AlB2-type B<sub>2</sub>Lu
functional: PET-OMAD-S (machine-learned potential)
remark: without LO-TO splitting
top zone-centre optical mode: 713 cm^-1

CsCl-type AgSc
functional: DFT (PBEsol)
remark: without LO-TO splitting
top zone-centre optical mode: 167 cm^-1

antifluorite K<sub>2</sub>Te, ε_[001] = +1%, uniaxial
functional: DFT (PBEsol)
remark: without LO-TO splitting
top zone-centre optical mode: 112 cm^-1

tetragonal Al<sub>2</sub>As<sub>2</sub>InSb (I-4m2, #119)
functional: DFT (PBEsol)
remark: without LO-TO splitting
top zone-centre optical mode: 351 cm^-1

tetragonal Hf<sub>2</sub>Si (I4/mcm, #140)
functional: PET-OMAD-S (machine-learned potential)
remark: without LO-TO splitting
top zone-centre optical mode: 330 cm^-1

trigonal AuPdSbSn (P3m1, #156)
functional: r2SCAN meta-GGA
remark: without LO-TO splitting
top zone-centre optical mode: 179 cm^-1

fluorite-type BaF<sub>2</sub>
functional: PET-OMat-S (machine-learned potential)
remark: without LO-TO splitting
top zone-centre optical mode: 235 cm^-1
measured: highest zone-centre phonon = 240.9 cm⁻¹ (fluorite, single crystal, 300 K, Raman spectroscopy)

hexagonal close-packed Re
functional: PET-MAD-S 1.6 (machine-learned potential)
remark: without LO-TO splitting
top zone-centre optical mode: 120 cm^-1

rock-salt SrO (Fm-3m)
functional: DFT (PBEsol)
remark: without LO-TO splitting
top zone-centre optical mode: 206 cm^-1
measured: highest zone-centre phonon = 224 cm⁻¹

tetragonal C<sub>2</sub>HfSi (P-4m2, #115), ε_[100] = -2%, uniaxial
functional: DFT (PBEsol)
remark: without LO-TO splitting
top zone-centre optical mode: 758 cm^-1

trigonal C<sub>2</sub>PtRb<sub>2</sub> (P-3m1, #164)
functional: DFT (PBE)
remark: without LO-TO splitting
top zone-centre optical mode: 1784 cm^-1
measured: highest zone-centre phonon = 1833 cm⁻¹ (powder, Raman)

rhombohedral LiNbO<sub>3</sub> (R3c, #161)
functional: PET-OMAD-S (machine-learned potential)
remark: without LO-TO splitting
top zone-centre optical mode: 864 cm^-1
measured: LiNbO3 (R-3): highest zone-centre phonon = 738 cm⁻¹ (powder, Raman scattering)

AlBP2 (P-4m2), at 10 GPa
functional: DFT (PBEsol)
remark: without LO-TO splitting
top zone-centre optical mode: 715 cm^-1

cubic CoSSb (P2<sub>1</sub>3, #198)
functional: DFT (PBEsol)
remark: without LO-TO splitting
top zone-centre optical mode: 350 cm^-1

tetragonal AgCu<sub>2</sub>Ru (P4/mmm, #123)
functional: DFT (PBEsol)
remark: without LO-TO splitting
top zone-centre optical mode: 241 cm^-1

tetragonal Al<sub>2</sub>TaTi (P4/mmm, #123)
functional: DFT-LDA
remark: without LO-TO splitting
top zone-centre optical mode: 317 cm^-1

cubic BaO<sub>3</sub>Sn (Pm-3m, #221), 5 GPa
functional: PET-OMAD-S (machine-learned potential)
remark: without LO-TO splitting
top zone-centre optical mode: 653 cm^-1
measured: BaO3Sn (cubic perovskite, Pm-3m): highest zone-centre phonon = 723 cm⁻¹ (single crystal, LO3 mode, flux-grown, far-IR spectroscopy)

WGeTi (I4mm)
functional: SevenNet-l3i5 (machine-learned potential)
remark: without LO-TO splitting
top zone-centre optical mode: 251 cm^-1

spinel MgGa2O4 (Fd-3m)
functional: DFT (PBEsol)
remark: without LO-TO splitting
top zone-centre optical mode: 678 cm^-1
measured: MgGa2O4 (alloy, Fd-3m): highest zone-centre phonon = 744 cm⁻¹ (Raman)

zinc-blende BeSe
functional: DFT-LDA
remark: without LO-TO splitting
top zone-centre optical mode: 520 cm^-1
measured: BeSe (F-43m): highest zone-centre phonon = 501 cm⁻¹ (film, Raman scattering)

LiGa (Fd-3m)
functional: DFT (PBEsol)
remark: without LO-TO splitting
top zone-centre optical mode: 366 cm^-1

tetragonal AgTi<sub>2</sub> (I4/mmm, #139)
functional: PET-OMAD-S (machine-learned potential)
remark: without LO-TO splitting
top zone-centre optical mode: 284 cm^-1

B2 AgMg (Pm-3m, #221)
functional: optB86b-vdW
remark: without LO-TO splitting
top zone-centre optical mode: 205 cm^-1

rhombohedral CdHgSe<sub>2</sub> (R3m, #160)
functional: DFT (PBEsol)
remark: without LO-TO splitting
top zone-centre optical mode: 181 cm^-1

tetragonal NbP (I4<sub>1</sub>md, #109)
functional: DFT (PBEsol)
remark: without LO-TO splitting
top zone-centre optical mode: 391 cm^-1
measured: highest zone-centre phonon = 389.2 cm⁻¹ (non-centrosymmetric body-centred tetragonal (NbAs type), single crystal, 300 K, polarized micro-Raman)

tetragonal Al<sub>2</sub>N<sub>4</sub>ScY (P4mm, #99)
functional: PET-OMat-S (machine-learned potential)
remark: without LO-TO splitting
top zone-centre optical mode: 791 cm^-1

In2AlAs3 (Imm2)
functional: PET-OMAD-S (machine-learned potential)
remark: without LO-TO splitting
top zone-centre optical mode: 333 cm^-1

rhombohedral Al<sub>2</sub>GaN<sub>4</sub>Sc (R-3m, #166)
functional: PET-OMAD-S+D3(BJ) (machine-learned potential)
remark: without LO-TO splitting
top zone-centre optical mode: 762 cm^-1

3C-SiC (F-43m), +1.6% uniaxial strain along [110]
functional: DFT (PBEsol)
remark: without LO-TO splitting
top zone-centre optical mode: 788 cm^-1
measured: unstrained SiC (3C (zinc blende), F-43m): highest zone-centre phonon = 797.5 cm⁻¹ (292 K, FTIR reflectance)

hexagonal HfN<sub>2</sub>Ta (P-6m2, #187)
functional: PET-OMAD-S (machine-learned potential)
remark: without LO-TO splitting
top zone-centre optical mode: 649 cm^-1

orthorhombic GaInSb<sub>2</sub> (C222, #21)
functional: SevenNet-l3i5 (machine-learned potential)
remark: without LO-TO splitting
top zone-centre optical mode: 126 cm^-1

trigonal Ga<sub>2</sub>NP (P3m1, #156)
functional: PET-OMAD-S (machine-learned potential)
remark: without LO-TO splitting
top zone-centre optical mode: 549 cm^-1